DFT results

| compound | symmetry | system | theory | remark | result | experimental value |
|---|---|---|---|---|---|---|
| B8 aluminum monophosphide | - | - | PBE | - | softest optical mode frequency at q = 0 (negative if unstable) 183.6 1/cm | - |
| WSnSe₅ | Pmn2₁, no. 31 | at 2.5 GPa | PBE | - | atomic volume 26.1 Å³/atom | - |
| Ti₂CaBaO₆ | Amm2, no. 38 | +2% biaxial strain in the (001) plane | PET-OMAD-S (machine-learned potential) | - | E_strained − E_unstrained 9.805 meV atom⁻¹; mean in-plane stress (negative in compression) 6.289 GPa | - |
| PbHgTe2 | P3m1 | - | LDA | doubtful: the gap is so narrow that the bands may be inverted | CBM effective mass 0.26 mₑ | - |
| Mo7CrN8 | P3m1 | +2.4% biaxial strain in the (0001) plane | SevenNet-l3i5 (machine-learned potential) | - | E_strained − E_unstrained 14.67 meV atom⁻¹; mean in-plane stress (negative in compression) 9.451 GPa | - |
| sodium sulfhydrate (NaSH) | P2₁/m, no. 11 | - | TPSS | doubtful: it includes the strain energy of another functional's geometry | E_f -0.69 eV per atom | NaSH (R-3m): formation enthalpy -236.4 kJ/mol, or -0.8167 eV/atom (298 K) |
| Au7Cu | C2/m | +1% biaxial strain in the (100) plane | MACE-MPA-0 (machine-learned potential) | - | atomic volume 17.6 Å³/atom | - |
| Bi₂Rb | Fd3̄m, no. 227 | on the lattice of KBi2 | PBEsol | - | calculated Eg 0.00 eV | unstrained Bi2Rb (Fd-3m): band gap 0 eV (a metal, no gap) |
| zinc germanium dinitride (ZnGeN₂) | P2₁/c, no. 14 | - | PBE | - | lattice constant a 5.555 Å; lattice constant b 6.453 Å; lattice constant c 5.529 Å; D_calc 5.566 g/cm3; avg. NN distance rNN 1.910 Å; β (conventional cell) 91.29 ° | - |
| Mg2Zn3O5 | Cm | +2.4% biaxial strain in the (001) plane | r²SCAN | - | atomic volume 12.0 Å³/atom | - |
| TiHfY₂O₇ | Cm, no. 8 | +1% biaxial strain in the (100) plane | PBEsol | - | lattice constant a 6.690 Å; lattice constant b 9.487 Å; lattice constant c 5.435 Å; D_calc 5.060 g/cm3; avg. NN distance rNN 1.944 Å; min. Hf–1NN distance 1.954 Å | - |
| Al₂AsSb | P4̄m2, no. 115 | -2% uniaxial strain along [100] | PBEsol | - | lattice constant c 5.975 Å; D_calc 4.055 g/cm3; avg. NN distance rNN 2.521 Å; min. Al–1NN distance 2.484 Å; largest Al–ligand distance in the first coordination shell 2.626 Å; mean transverse strain ε_trans 0.512 % | - |
| Mo | Im-3m | - | PW91 | - | bulk modulus B0 257 GPa | bulk modulus 260.8 GPa (body-centred cubic, ultrasonic) |
| half-Heusler zirconium nickel stannide | - | -1% biaxial strain in the (001) plane | LDA | without LO-TO splitting | top zone-centre optical mode 239 1/cm | - |
| cadmium metastannate (CdSnO₃) | C2/m, no. 12 | +1% biaxial strain in the (010) plane | LDA | - | E_strained − E_unstrained 1.758 meV atom⁻¹; mean in-plane stress (negative in compression) 2.089 GPa | - |
| cubic double perovskite barium yttrium niobate | - | - | LAK | - | atomic volume 15.7 Å³/atom | volume 14.99 Å³/atom (diffraction) |